DFT results

CuCrO2 (cuprous chromite) [P63/mmc], up-down-up-down spin configuration
functional: HSE06
calculated energy gap: 3.27 eV
observed: CuCrO2 (R-3m): band gap = 3.2 eV

C8H10BrNO [P-1]
functional: r²SCAN+D3(BJ)
calculated energy gap: 2.84 eV

InS (indium monosulfide) [Pnnm]
functional: DD-RSH-CAM
calculated energy gap: 2.57 eV
observed: band gap = 2.07 eV (orthorhombic, 4.2 K)

NaAgI6 [P-1], (001) plane strained biaxially by -0.75%
functional: PBEsol
calculated energy gap: 0.38 eV

Nb4Ru2Mo3 [P-3m1]
functional: LDA
calculated energy gap: 0.00 eV

Ba5Sr3Ca2Zn2 [I4mm], I4mm ordering, 29% unlike pairs
functional: PBEsol
calculated energy gap: 0.00 eV

Hf2MnCo3 [R-3m], (0001) plane strained biaxially by -1.5%
functional: HSE06
calculated energy gap: 0.00 eV

YMn3Ga9 [C2/m], uniaxial strain ε = +3% along [001]
functional: PBEsol
calculated energy gap: 0.00 eV

B2 IrAl, (111) plane strained biaxially by +0.75%
functional: HSE06
calculated energy gap: 0.00 eV

HfNbO4 [P-421m]
functional: HSEsol
calculated energy gap: 0.00 eV

SnGeSSe3 [P21/m]
functional: HSE06+D3
calculated energy gap: 0.92 eV

C6H16O14 [P-1], under 2 GPa
functional: HSE06+D3
calculated energy gap: 7.01 eV

WAu4 [R-3m]
functional: HSE06
calculated energy gap: 0.00 eV

UCo4Sn [F-43m], uniaxially strained by +1.5% along [111], zero transverse strain
functional: HISS
calculated energy gap: 0.00 eV

PrRhSi [P4/nmm]
functional: HISS
calculated energy gap: 0.00 eV

InAlB2N4 [P3m1]
functional: r2SCAN
calculated energy gap: 1.09 eV

Mn3FeCo2Ni6 [Pmm2], on the lattice of Mn3FePt2Ni6
functional: r2SCAN
calculated energy gap: 0.00 eV

ordered Al0.25Ga0.75N [Amm2], at the lattice parameters of AlIn3N4
functional: TASK
calculated energy gap: 1.86 eV
observed: Al0.25Ga0.75N (alloy): optical gap = 4.2 eV (film, nanostructure, 10 K, approximate absorption edge, waveguide layer in GaN quantum dot heterostructure, photoluminescence excitation)

Mn2CoIn [F-43m], +2.4% biaxial strain in the (001) plane
functional: LDA
remark: doubtful
calculated energy gap: 0.00 eV

C4H4I2ZnN2 [Imma], under 3 GPa
functional: optB88-vdW
calculated energy gap: 1.20 eV

ZnTe (zinc telluride) [Pnma], under 2 GPa
functional: PBE0
calculated energy gap: 2.46 eV
observed: ZnTe (F-43m) at ambient pressure: band gap = 2.26 eV (bulk)

RbHg2ScTe4 [I222], +2.25% shear strain between [010] and [100]
functional: sX-LDA
calculated energy gap: 1.66 eV

C6H4ClNO [P21]
functional: CAM-B3LYP
calculated energy gap: 5.52 eV

Pb2MnReO6 [Fm-3m]
functional: r²SCAN-L
calculated energy gap: 0.00 eV

C18H12 [C2/c]
functional: LDA
calculated energy gap: 2.41 eV
observed: optical gap = 3.3 eV (20 K, transmission EELS)

TiRu3 [I4/mmm]
functional: PBEsol
calculated energy gap: 0.00 eV

MoCoGe [Pnma], under 6 GPa
functional: mBEEF
calculated energy gap: 0.00 eV

InCuSe [R-3m]
functional: vdW-DF-cx
calculated energy gap: 0.00 eV

MnZnS2 [P3m1], magnetic moments reversed on every other (10-10) plane
functional: HSE06
calculated energy gap: 3.05 eV

CuTe [P4/nmm]
functional: r²SCAN+rVV10
calculated energy gap: 0.00 eV

TaNb5P6 [Amm2]
functional: SCAN
calculated energy gap: 0.00 eV

Ca2Hf2ZrO8 [C2/m]
functional: HSE06
calculated energy gap: 5.59 eV